hcp Li (P63/mmc): calculated and measured properties

Volume: calculated: PBE+D3(BJ) 18.92 Å³/atom; GGA-PBE 20.13 Å³/atom; revPBE 20.69 Å³/atom; PET-MAD-S 1.6 (machine-learned potential) 21.13 Å³/atom; RPBE 20.59 Å³/atom; optB88-vdW 19.77 Å³/atom; GGA-PBEsol 20.09 Å³/atom; LAK 20.98 Å³/atom; SevenNet-l3i5 (machine-learned potential) 20.09 Å³/atom; WC 20.3 Å³/atom; DFT-LDA 19.02 Å³/atom; SevenNet-0 (machine-learned potential) 20.13 Å³/atom; BLYP 19.56 Å³/atom; HSE 20.66 Å³/atom | experiment: 21.34 Å³/atom (78 K, diffraction)
Density: calculated: GGA-PBE 0.572 g/cm³; GGA-PBEsol 0.574 g/cm³; r²SCAN 0.55 g/cm³ | experiment: 0.544 g/cm³ (hcp, 78 K, X-ray diffraction)
Lattice constant a: calculated: GGA-PBEsol 3.052 Å; GGA-PBE 3.049 Å | experiment: 3.103 Å (hcp, 78 K, X-ray diffraction); 3.111 Å (alpha, hcp (Mg type), below 72 K); 3.09 Å (hcp, 78 K)
Debye temperature: calculated: GGA-PBE 346.5 K; PET-OMAD-S (machine-learned potential) 344.7 K; r²SCAN 380.4 K; DFT-LDA 442.9 K; PET-OMat-S (machine-learned potential) 337.3 K; GGA-PBEsol 353.4 K; MEAM (force field) 377.2 K; PET-MAD-S 1.6 (machine-learned potential) 389.1 K; HSE12s 384.8 K; PBE+D3(BJ) 396.7 K; HSE 385.9 K; MACE-MPA-0 (machine-learned potential) 387 K | experiment: 355 K (hcp, calorimetric, low-temperature limit)
Lattice constant c: calculated: GGA-PBE 4.996 Å; GGA-PBEsol 4.989 Å | experiment: 5.093 Å (78 K, diffraction)